Calculated properties

hexagonal antiperovskite NaBa<sub>3</sub>N, (11-20) facet, slab thickness = 16.7 Å
functional: GGA-PBEsol
E<sub>vac</sub> − E<sub>F</sub>: 2.54 eV

TaMoS<sub>4</sub> [C2/m, #12], two-dimensional structure, number of layers: 2
functional: PBE+D3(BJ)
E<sub>vac</sub> − E<sub>F</sub>: 5.96 eV

B33 ZrNi [Cmcm], (001) surface, 6.1 Å film
functional: GGA-PBEsol
E<sub>vac</sub> − E<sub>F</sub>: 3.31 eV

FeCoNi [C2/m], (100) surface, 5.9 Å film
functional: r²SCAN
remark: doubtful
E<sub>vac</sub> − E<sub>F</sub>: 4.85 eV

HfTiC<sub>2</sub> [Pmmn, #59], (010) facet, slab thickness = 4.5 Å
functional: GGA-PBEsol
E<sub>vac</sub> − E<sub>F</sub>: 3.40 eV

elemental iron [Fm-3m, #225], (111) facet, slab thickness = 3.9 Å
functional: GGA-PBE
remark: doubtful
E<sub>vac</sub> − E<sub>F</sub>: 5.07 eV
measured: Fe (Im-3m): work function 4.3 eV (single crystal, (111) face)

HfZr<sub>2</sub>N<sub>3</sub> [C2/m, #12], (100) facet, slab thickness = 20.6 Å
functional: GGA-PBE
E<sub>vac</sub> − E<sub>F</sub>: 2.31 eV

Ti<sub>2</sub>GaAl [Pmmm, #47], (110) facet, slab thickness = 9.3 Å
functional: r²SCAN
E<sub>vac</sub> − E<sub>F</sub>: 4.37 eV

MoReS3Se [Pm], sheet, 1 layer
functional: rev-vdW-DF2
remark: doubtful
E<sub>vac</sub> − E<sub>F</sub>: 4.39 eV

Ta2PdS6 [C2/m], sheet, 2 layers
functional: PBE+D3(BJ)
E<sub>vac</sub> − E<sub>F</sub>: 5.48 eV

CoNiGeSi [P2<sub>1</sub>, #4], (100) facet, slab thickness = 4.5 Å
functional: GGA-PBE
E<sub>vac</sub> − E<sub>F</sub>: 4.45 eV

graphite (C) [P63/mmc], sheet, 1 layer
functional: rev-vdW-DF2
E<sub>vac</sub> − E<sub>F</sub>: 4.40 eV
measured: C (graphene monolayer, P63/mmc): work function 4.4 eV (monolayer, UPS)

barium monosilicide, (001)-oriented film, thickness of about 10 Å, with substitution of the outermost Ba by La
functional: GGA-PBEsol
E<sub>vac</sub> − E<sub>F</sub>: 2.99 eV

TiMoN<sub>2</sub>, (10-10)-oriented film, thickness of about 7 Å, with substitution of the outermost N by C
functional: r²SCAN
E<sub>vac</sub> − E<sub>F</sub>: 4.42 eV

PtIrSi2 [Pmn21], (100) surface, 7.1 Å film
functional: PBE+rVV10L
E<sub>vac</sub> − E<sub>F</sub>: 4.95 eV

FeB-type titanium monosilicide, (001) facet, slab thickness = 7.4 Å
functional: GGA-PBEsol
E<sub>vac</sub> − E<sub>F</sub>: 4.24 eV

cobalt metal, (111)-oriented film, thickness of about 8 Å, with substitution of the outermost Co by Pd
functional: GGA-PBEsol
E<sub>vac</sub> − E<sub>F</sub>: 5.17 eV

HfZrH4 [C2/m], (010) surface, 7.0 Å film
functional: GGA-PBE
E<sub>vac</sub> − E<sub>F</sub>: 2.94 eV

BiSb<sub>3</sub>Se<sub>6</sub>, Cd atom occupying a Sb lattice site (site 1 of 3) in a sheet, 1 in every 6 substituted
functional: DFT-LDA
remark: doubtful
E<sub>vac</sub> − E<sub>F</sub>: 5.87 eV

TiGa<sub>3</sub> [Pm-3m, #221], (111) facet, slab thickness = 11.4 Å
functional: WC
E<sub>vac</sub> − E<sub>F</sub>: 4.33 eV

ZrSeTe [P3m1], sheet, 2 layers
functional: PBE+D3(BJ)
E<sub>vac</sub> − E<sub>F</sub>: 5.02 eV

BaCoFeAs<sub>2</sub> [I-4m2, #119], (100) facet, slab thickness = 5.8 Å
functional: GGA-PBEsol
remark: doubtful
E<sub>vac</sub> − E<sub>F</sub>: 3.65 eV

BiSbSeTe<sub>2</sub>, neutral Sb-site vacancy in a sheet, 20-atom simulation cell
functional: GGA-PBE
remark: doubtful: the cell, or its vacuum, may be too small for this result
E<sub>vac</sub> − E<sub>F</sub>: 5.12 eV

NbSi<sub>2</sub>C<sub>3</sub> [P3m1, #156], (11-20) facet, slab thickness = 4.7 Å
functional: GGA-PBEsol
E<sub>vac</sub> − E<sub>F</sub>: 4.45 eV

Li2CaSi [P4/mmm], (110) surface, 7.5 Å film
functional: PBEsol+D3(BJ)
E<sub>vac</sub> − E<sub>F</sub>: 3.10 eV

TaMoC<sub>2</sub> [P-6m2, #187], (11-20) facet, slab thickness = 4.4 Å
functional: r²SCAN
E<sub>vac</sub> − E<sub>F</sub>: 4.22 eV

dinickel silicide [Fm-3m, #225], (110) facet, slab thickness = 9.4 Å
functional: GGA-PBEsol
E<sub>vac</sub> − E<sub>F</sub>: 4.98 eV
measured: Ni2Si (Pnma): work function 4.94 eV

Ti3CN2 [C2/m], (100) surface, 13.5 Å film
functional: GGA-PBEsol
E<sub>vac</sub> − E<sub>F</sub>: 3.67 eV

Ta<sub>2</sub>NbC<sub>3</sub> [P-3m1, #164], (10-10) facet, slab thickness = 8.2 Å
functional: GGA-PBEsol
E<sub>vac</sub> − E<sub>F</sub>: 4.27 eV

stannic oxide, (100)-oriented film, thickness of about 11 Å, with substitution of the outermost O by Se
functional: r²SCAN
E<sub>vac</sub> − E<sub>F</sub>: 5.35 eV

TaNbN<sub>2</sub> [Pmm2, #25], (010) facet, slab thickness = 4.4 Å
functional: GGA-PBEsol
E<sub>vac</sub> − E<sub>F</sub>: 4.03 eV

Ag2GeO3 [Pmmn], (100) surface, 4.6 Å film
functional: GGA-PBE
E<sub>vac</sub> − E<sub>F</sub>: 5.20 eV